Compound; Symmetry; Case; observed; Functional; Calculated band gap [eV]
AgInSeS; R3m; -; -; HSEsol; 0.5
Lu₂AsBi; P4/nmm, tetragonal; -; -; SOGGA11; 0.0
MgZn2O3; P3m1; -1.2% uniaxial strain along [11-20]; MgZn2O3 (alloy, P63mc): band gap = 3.99 eV (film, optical transmission); DFT (r2SCAN); 1.7
AgNCO; R3m, rhombohedral; with the lattice vectors of NaNCO; -; evGW@r2SCAN; 4.7